Simulation summary

monoclinic Li₂LuBiS₄ [C2/m], (010)-oriented surface, 9.6 Å thin film by HSE06@PBE -> calculated smallest direct gap 2.132 eV
zinc-blende GaP [F-43m], (110) surface, 11.6 Å film by GLLB-SC -> calculated smallest direct gap 2.565 eV [measured: bulk GaP (zincblende, F-43m): smallest direct gap = 2.78 eV (300 K, at zone centre)]
In2Ga3As5 [Cm] by r2SCAN+rVV10 -> calculated widest band gap in the vicinity of the Fermi level 0.263 eV, calculated electronic gap between occupied and empty levels 0.263 eV [measured: Ga0.6In0.4As (alloy, F-43m): band gap = 0.9 eV (polycrystal, direct, n-type, extrapolated to 0 K, optical absorption)]
SnPbO2 [P4mm] by PET-OMat-S+D3(BJ) (machine-learned potential) -> volume 18.4 Å³/atom
rhombohedral Zn₂SeTe [R3m], (11-20)-oriented surface, 6.2 Å thin film by DFT (PBEsol) -> ⟨dNN⟩ 2.446 angstrom, distance between the top and bottom atomic planes of the slab 4.688 angstrom, minimum interatomic distance 2.375 angstrom
Mn3Fe3Si2 [R3m], Al substituting for Si (next to 6 Fe and 2 Mn), 1 in 8 by DFT (r2SCAN) -> density of states N(E) averaged over approximately EF ± 0.4 eV 0.898 states/eV per atom, spin polarization ratio near the Fermi energy -13.85 %, net μ_spin per cell 52.2 Bohr magnetons, largest local magnetic moment (spin contribution) 2.671 Bohr magnetons
HfTiC2 [R-3m], neutral Hf vacancy, 28-atom cell, from the pure elements by PET-OMat-S (machine-learned potential) -> defect formation energy 8.60 eV
monoclinic Pd₇Se₂ [P2₁/c], (010)-oriented surface, 8.0 Å thin film by DFT (r2SCAN) (remark: doubtful: it includes the strain energy of another functional's geometry) -> surface energy γ 1.07 J/m^2
tetragonal strontium nickel tungstate (Sr₂NiWO₆) [I4/m], (100)-oriented surface, 11.2 Å thin film by r2SCAN+rVV10 (remark: not the ground state) -> electron affinity χ 4.19 eV
B2 CoAl [Pm-3m], (110) surface, 14.1 Å film by DFT-LDA -> calculated band gap 0.00 eV [measured: bulk CoAl (Pm-3m): band gap = 0 eV (metallic, no gap)]
WMo2CrN4 [P-3m1], In substituting for Cr, 1 in 4 by DFT (PBEsol) (remark: doubtful: it includes the strain energy of another functional's geometry) -> energy of substitution 4.00 eV
AgBiS2 [R-3m], neutral Ag vacancy, 28-atom cell, from the pure elements by DFT (PBEsol) -> defect formation energy 0.18 eV
Ti2AlC MAX phase [P63/mmc], (11-20) surface, 6.1 Å film by DFT (r2SCAN) -> density of states N(E) averaged over approximately EF ± 0.2 eV 0.674 states/eV per atom
orthorhombic VSnO₄ [Cmmm] by DFT (PBEsol) -> density of states N(E) averaged over approximately EF ± 0.2 eV 0.315 states/eV per atom, spin polarization ratio near the Fermi energy 99.99 %, largest local magnetic moment (spin contribution) 1.000 Bohr magnetons
Ge3Si3N8 [R3], neutral N vacancy (next to 3 Ge), 28-atom cell, from the pure elements by MS2 (remark: doubtful: it includes the strain energy of another functional's geometry) -> defect formation energy 2.50 eV
tetragonal HfZr₂TaO₈ [I-42m] by DFT (PBEsol) -> formation energy from the elements -3.28 eV atom⁻¹
hexagonal titanium (Ti) [P6/mmm] by MACE-MPA-0 (machine-learned potential) -> volume 17.0 Å³/atom [measured: Ti (P63/mmc): volume = 17.66 Å³/atom (diffraction)]
tetragonal AgCuSn [I4/mmm], (001)-oriented surface, 19.2 Å thin film by DFT (PBE) -> density of states N(E) averaged over approximately EF ± 0.2 eV 0.331 states/eV per atom
monoclinic Ga₂Te₂ClI [P2/m] by PBE+D3(BJ) -> cell parameter a 5.969 angstrom, unit cell dimension b 4.118 angstrom, lattice parameter c 15.23 angstrom, density ρ 4.943 g/cm3, ⟨dNN⟩ 2.487 angstrom, angle between the a and c axes of the conventional cell 90.17 °
trigonal Ge₃Si [P3m1], (11-20)-oriented surface, H-capped slab of thickness 9.9 Å by DFT-LDA (remark: doubtful: it includes the strain energy of another functional's geometry) -> surface energy referenced to the bulk and molecular H₂ 0.139 J/m^2
indium phosphide (InP), slab model of the (110) surface, roughly 13 angstroms thick by WC -> valence band maximum below the vacuum level 5.25 eV
monoclinic Nb₂As₃P [Cm], (010)-oriented surface, 10.0 Å thin film by DFT (PBEsol) -> surface energy γ 1.83 J/m^2
monoclinic CdIn₂Se₂S₂ [C2] by rSCAN -> reciprocal of the direction-averaged inverse hole effective mass 0.404 m₀
Ga2LaYO6 [R32] by DFT (PBE) -> volume 11.8 Å³/atom